ordered Ga0.5Al0.5Bi [P3m1, No. 156] by PET-OMAD-S (machine-learned potential) => volume per atom 31.8 Å³/atom
ordered Sn0.25Si0.75 [R3m, No. 160] by PBE => volume per atom 24.0 Å³/atom
W2InCuO8 [C2/c, No. 15] by PBEsol => volume per atom 11.5 Å³/atom [experiment: volume = 11.68 Å³/atom (diffraction)]
Al3Hf3C5 [P6_3/mmc, No. 194], P = 4 GPa by PBE => volume per atom 11.8 Å³/atom
wurtzite ZnS, (0001) in-plane biaxial strain of -2.4% by PBE+D3 => volume per atom 18.8 Å³/atom [experiment: unstrained ZnS (P63mc): volume = 19.81 Å³/atom (diffraction)]
ordered NiSe0.25Te0.75 [P4mm, No. 99] by rev-vdW-DF2 => volume per atom 19.6 Å³/atom
Ti5CN4 [C2/m, No. 12], (001) in-plane biaxial strain of -3% by GFN1-xTB (tight binding) => volume per atom 9.0 Å³/atom
SnHgSeTe [Ima2, No. 46], P = 3 GPa by PET-MAD-S 1.6 (machine-learned potential) => volume per atom 26.6 Å³/atom